VMn$_{3}$Ga$_{2}$C$_{2}$ (P3m1) was studied in optPBE-vdW, where its theoretical E$_{gap}$ equals 0.00 eV.
Within sX-LDA, GaAl3N2Sb2 (P3m1) is found to have a theoretical E$_{gap}$ of 0.00 eV.
Within DFT-PBEsol, NiRhCo$_{8}$ (P4/m) is found to have a theoretical E$_{gap}$ of 0.00 eV.
KTlH$_{2}$Br$_{4}$ (I422) (in the unit cell of KTlH$_{2}$Cl$_{4}$) was studied in DFT-HSE06, where its theoretical E$_{gap}$ equals 4.20 eV.
Within DFT-HSE06, Ti$_{5}$NbAl$_{2}$C$_{4}$ (P3m1) is found to have a theoretical E$_{gap}$ of 0.00 eV.
monoclinic ordered Rb0.5K1.5TlI3 (C2) was studied in SOGGA, where its theoretical E$_{gap}$ equals 3.16 eV.
Within DFT-HSE06, HfZrCuZn (P4mm) is found to have a theoretical E$_{gap}$ of 0.00 eV.
HfSiC$_{2}$ (P3m1) (-0.5% strain applied along the [0001] axis) was studied in BLYP, where its theoretical E$_{gap}$ equals 1.41 eV.
Within mBEEF, Sn$_{2}$Se$_{3}$ (P-3m1) is found to have a theoretical E$_{gap}$ of 0.00 eV.
As measured, unstrained CsIO3 (R3m) has a band gap of 4.2 eV (powder). CsIO$_{3}$ (R3m) (in the unit cell of RbIO$_{3}$) was studied in DFT-HSE06 (remark: doubtful: two programs disagree under PBEsol), where its theoretical E$_{gap}$ equals 4.10 eV.
Cd3ZnTe4 (I-42m) was studied in DFT-HSE06, where its theoretical E$_{gap}$ equals 1.62 eV.
BaCa (P6$_{3}$/mmc) was studied in MS-B86bl, where its theoretical E$_{gap}$ equals 0.00 eV.
MgSn$_{8}$ (I4/mmm) (in the unit cell of MgIn$_{8}$) was studied in DFT-r2SCAN, where its theoretical E$_{gap}$ equals 0.00 eV.
Within HISS, AgAl4 (I4/mmm) is found to have a theoretical E$_{gap}$ of 0.00 eV.
Within evGW0@r²SCAN, W2Se3Te (P3m1) (-1.5% biaxial strain in the (0001) plane) is found to have a theoretical E$_{gap}$ of 1.35 eV.
Within DFT-HSE06, SrPb$_{3}$Se$_{4}$ (Cmmm) is found to have a theoretical E$_{gap}$ of 1.20 eV.
RhCu$_{5}$ (R32) was studied in TM, where its theoretical E$_{gap}$ equals 0.00 eV.
Within HISS, SrLa$_{2}$S$_{2}$F$_{4}$ (I4/mmm) is found to have a theoretical E$_{gap}$ of 3.13 eV.
Ta$_{3}$FeRh$_{2}$ (P4/mmm) was studied in DFT-r2SCAN, where its theoretical E$_{gap}$ equals 0.00 eV.
Within HSE12s, MgZnIn (F-43m) is found to have a theoretical E$_{gap}$ of 0.00 eV.
Cs2Al2As2S (C2/m) was studied in PBEsol+D3(BJ), where its theoretical E$_{gap}$ equals 1.51 eV.
As measured, Bi4O7 (P-1) has a band gap of 1.82 eV (powder, UV-vis diffuse reflectance). Within r²SCAN+D3(BJ)-ATM, Bi$_{4}$O$_{7}$ (P-1) is found to have a theoretical E$_{gap}$ of 1.55 eV.
As measured, unstrained NbS2 (2H, P63/mmc) has a band gap of 0 eV (a metal, no gap). Within HISS, 2H-NbS2 (P63/mmc) (+2% uniaxial strain along [11-20]) is found to have a theoretical E$_{gap}$ of 0.00 eV.
Within DFT-HSE06, YScIn$_{2}$N$_{4}$ (I-4m2) (biaxially strained by +3% in the (001) plane) is found to have a theoretical E$_{gap}$ of 2.20 eV.
GeSi$_{7}$ (P3m1) (biaxially strained by -1% in the (10-10) plane) was studied in r²SCANh, where its theoretical E$_{gap}$ equals 0.85 eV.
Within BLYP+SOC, AuCd2InS4 (I-42m) (remark: doubtful: the gap is so narrow that the bands may be crossed or inverted) is found to have a theoretical E$_{gap}$ of 0.03 eV.
TaAu$_{3}$ (I4/mmm) was studied in DFT-HSE06, where its theoretical E$_{gap}$ equals 0.00 eV.
HfMoSi$_{2}$C$_{4}$ (P3m1) (biaxially strained by -2% in the (0001) plane) was studied in DFT-PBEsol, where its theoretical E$_{gap}$ equals 0.00 eV.
SrCa$_{5}$O$_{6}$ (C2/m) was studied in QSGW, where its theoretical E$_{gap}$ equals 7.27 eV.
Mn$_{4}$Zn$_{3}$GaGe$_{4}$ (Amm2) was studied in AM05, where its theoretical E$_{gap}$ equals 0.00 eV.
CsY2TlTe4 (P-6m2) was studied in DFT-HSE06, where its theoretical E$_{gap}$ equals 1.71 eV.
Ca$_{2}$PdAuP$_{2}$ (P-6m2) was studied in DFT-HSE06, where its theoretical E$_{gap}$ equals 0.00 eV.